Calculated properties

According to r²SCAN, LaRu$_4$B$_4$ (P4$_2$/n) has an incompressibility of 235 GPa.

At the r2SCAN+U level, vanadium(IV) oxide (VO$_2$) (Pca2$_1$) shows an incompressibility of 234 GPa. Experimentally, VO2 (monoclinic M1, P21/c) has a bulk modulus of 194 GPa (single crystal, 300 K, single-crystal XRD equation of state).

At the r²SCAN level, Ti$_4$AuGeC$_2$ (P$\bar{6}$m2) shows an incompressibility of 169 GPa.

At the r²SCAN level, Sr$_2$SF$_2$ (P$\bar{3}$m1) shows an incompressibility of 62 GPa.

At the r²SCAN level, BiCu2VO6 (P-1) shows an incompressibility of 94 GPa.

At the r2SCAN+rVV10 level, Ag2HgSnS4 (I-42m) shows an incompressibility of 61 GPa.

At the r²SCAN level, CaYGaGe (Amm2) shows an incompressibility of 63 GPa.

At the r²SCAN level, NbNi5 (F-43m) shows an incompressibility of 229 GPa.

At the r2SCAN+rVV10 level, RbAg$_2$IBr$_2$ (P2$_1$/m) shows an incompressibility of 14 GPa.

According to r²SCAN, CaScSi$_2$ (Amm2) has an incompressibility of 75 GPa.

At the r²SCAN level, BaRhNbO$_6$ (C2) shows an incompressibility of 78 GPa.

At the r²SCAN level, CaAu2Bi (Fm-3m) shows an incompressibility of 72 GPa.